Calculated properties

| compound | space group | lab value | theory | result |
|---|---|---|---|---|
| Ca2MgH4Sb2O10 | P-1 | - | GGA-PBEsol | density ρ 3.909 g/cm^3; mean nearest-neighbor separation 1.635 Å; a 5.794 Å; length of lattice vector b 6.132 Å; c-axis lattice parameter 7.452 Å; mean bond length between the Sb site and its 4 nearest neighbours 1.916 Å |
| ZnMg₆Se₇ | R-3m | - | GGA-PBE | density ρ 4.384 g/cm^3; mean nearest-neighbor separation 2.739 Å; a 3.882 Å; c-axis lattice parameter 66.52 Å; mean bond length between the Se site and its 6 nearest neighbours 2.744 Å |
| 4H-Ag | - | a = 2.886, c = 10 Å (diffraction); Ag (Fm-3m): density 10.5 g/cm³ (bulk) | GGA-PBEsol | density ρ 10.75 g/cm^3; mean nearest-neighbor separation 2.863 Å; a 2.872 Å; c-axis lattice parameter 9.335 Å; mean bond length between the Ag site and its 12 nearest neighbours 2.867 Å |
| Ag₃Au | P6₃/mmc | - | GGA-PBEsol | density ρ 12.91 g/cm^3; mean nearest-neighbor separation 2.863 Å; a 5.728 Å; c-axis lattice parameter 4.714 Å; smallest separation between any gold atom and another atom 2.864 Å |